Computed values

- Cs2PbSe3 (space group C2/m), at 6 GPa: DFT (PBEsol) (remark: doubtful: the gap is so narrow that the bands may be crossed or inverted) computed band gap 0.07 eV
- CoFePd (space group P3m1), under uniaxial strain of -1% in the [0001] direction: DFT (PBEsol) mean transverse strain 0.419 %
- K3LiO2 (space group Pn-3m): hybrid DFT (HSE06) computed smallest direct gap 2.955 eV
- Co3NiSi8 (space group Cmmm), under 15 GPa: GFN1-xTB (tight binding) volume 12.8 Å³/atom
- CdSc4Te7 (space group P-3m1): DFT-LDA (remark: doubtful: the gap is so narrow that the bands may be inverted) hole mass (harmonic mean over directions) 0.258 m_e
- AsPSnZn (space group I2_12_12_1), -1% equibiaxial strain in (001): DFT (PBE) computed smallest direct gap 0.175 eV
- CrIn3Y8 (space group P6_3mc): DFT (PBE) volume 28.0 Å³/atom
- CdMnSSe (space group Cm), [010]–[001] shear strain: +1.2%: HSEsol net moment 0.00 μB/atom
- NbO4Sb (space group P2_1/c), initially P-1: DFT (r2SCAN) computed band gap 2.57 eV; vs experiment: NbO4Sb (Pna21): band gap = 3.1 eV (powder)
- Pt2Si3V (space group Pmc2_1), +2.4% (001) biaxial strain, out-of-plane dimension fixed: DFT (r2SCAN) mean distance to the nearest neighbour 2.453 Å, shortest distance from Si to its first shell of neighbours 2.397 Å, longest distance from Si to its first shell of neighbours 3.053 Å
- FeTe2 (space group P-3m1): rev-vdW-DF2 (remark: not the ground state) volume 22.8 Å³/atom; vs experiment: FeTe2 (Pnnm): volume = 21.44 Å³/atom (diffraction)
- InBN2 (space group R3m): DFT (PBE) lowest optical phonon at the zone centre (negative if imaginary) 104.8 cm⁻¹
- CdHg5Te6 (space group Pm): AM05 volume 35.0 Å³/atom
- Al5Ga3N8 (space group P3m1), P3m1 ordered phase, 12% dissimilar pairs: DFT (PBEsol) energy of formation -1.18 eV/atom
- Fe7Ru (space group P-6m2), at 16 GPa: DFT (PBEsol) computed band gap 0.00 eV
- Nb3O8W (space group Cmmm), +1.5% (100) biaxial strain, out-of-plane dimension fixed: DFT (r2SCAN) density of states within about 0.4 eV of the Fermi level 0.415 states/eV per atom, mean in-plane stress, positive in tension 8.945 GPa
- CuFe2Ni (space group Cm): DFT (PBE) net moment 1.35 μB/atom
- Sb (space group R-3m), started as P21/m: PET-MAD-S 1.6 (machine-learned potential) (remark: doubtful: it includes the strain energy of another functional's geometry) energy relative to the Pm-3m structure 1.32 meV/atom
- Mo3NbTa (space group Cm): rev-vdW-DF2 energy of formation -0.13 eV/atom
- AuZr2 (space group I4/mmm): PET-OMat-S (machine-learned potential) (remark: without LO-TO splitting) top optical phonon 199 cm-1
- Cs3FeNiO4 (space group Cmcm): PBE+U lattice constant a 6.552 Å, lattice constant b 10.52 Å, lattice constant c 11.34 Å
- CoFe4Pt5 (space group P4/mmm): AM05 net moment 1.51 μB/atom
- SSeZr (space group P3m1): PBE+D3(BJ) lattice constant a 3.680 Å, lattice constant c 5.869 Å, density 4.880 g/cm³, mean distance to the nearest neighbour 2.595 Å
- GaAlSb2 (space group Cm): rSCAN hole mass (harmonic mean over directions) 0.117 m_e